Ga7N3Sb4 [R3] by DFT (r2SCAN) -> average volume per atom 20 Å³/atom
NbMo4Si [Amm2], +2% uniaxial strain along [001] by r2SCAN+SOC -> average volume per atom 16 Å³/atom
indium gallium phosphide (InGa6P7) [R3m], under 4 GPa by DFT (r2SCAN) -> average volume per atom 20 Å³/atom
Ge2MnSe4 [R-3m], under 3 GPa by rVV10 -> average volume per atom 22 Å³/atom
Nb2Mo3 [Fmmm] by DFT (r2SCAN) -> average volume per atom 16 Å³/atom
ScAlO3 [P21/m], +3% biaxial strain in the (100) plane by DFT (r2SCAN) -> average volume per atom 12 Å³/atom; vs experiment: unstrained ScAlO3 (Pnma): volume 9.30 Å³/atom (293 K, diffraction)
cadmium tin phosphide chalcopyrite by r2SCAN+SOC -> average volume per atom 25 Å³/atom
TiSn2 [I4/mcm] by r2SCAN+D3(BJ)+SOC -> average volume per atom 22 Å³/atom